First-principles data

[HSE03] La2ZnTiO6 (space group R-3): calculated minimum direct band gap = 4.474 eV [expt.: La2ZnTiO6 (P21/c): band gap 3.9 eV (powder, diffuse reflectance)]
[PBE] ordered SnS0.2Te0.8 (space group I4/mmm), under uniaxial strain of -1.5% in the [001] direction: calculated E_gap = 0.00 eV
[PBEsol] Zn4S3Se (space group P3m1): atomic volume = 20.0 Å³ per atom
[PBEsol] TiMoRu3Co3 (space group P-4m2): calculated E_gap = 0.00 eV
[SevenNet-l3i5 (machine-learned potential)] ScPb2SbO6 (space group Fm-3m), -1.5% biaxial strain in the (111) plane, other dimensions held (remark: doubtful: the cells may differ in a second way, such as a distortion that only some of them made, so their differences needn't come from the stated change): ΔE vs. the undeformed cell = 6.918 meV atom⁻¹, mean biaxial stress (tension positive) = -5.655 GPa
[PBE] ilmenite-type NiTiO3, uniaxial [1-100] strain of +2.4%, laterally clamped (remark: doubtful): average electron effective mass = 2.67 m_0
[PBEsol] Ba2TaTiO6 (space group Fm-3m): volumetric mass density = 7.554 g/cm3, avg. NN distance r_NN = 2.186 Å, unit cell dimension a = 8.078 Å, ⟨d⟩ from the Ta site to its 6 NNs = 2.019 Å
[PBEsol] ZnO, two-dimensional crystal: ionisation energy = 4.43 eV